Simulation summary

[DFT-PBEsol] trigonal elemental selenium (Se) (space group P3121): calculated minimum direct band gap = 0.458 eV [lab value: smallest direct gap 1.95 eV (at an unstated temperature)]
[HSE06@PBE] rhombohedral NbTaLi2S6 (space group R3): calculated minimum direct band gap = 2.193 eV
[DFT (LDA)] orthorhombic lead(II) titanate (PbTiO3) (space group Amm2), +0.75% isotropic strain within the (001) plane: calculated minimum direct band gap = 2.504 eV
[HSE06@PBE] SnGeSe4 (space group I-4), -0.75% biaxial strain in the (001) plane: calculated minimum direct band gap = 2.167 eV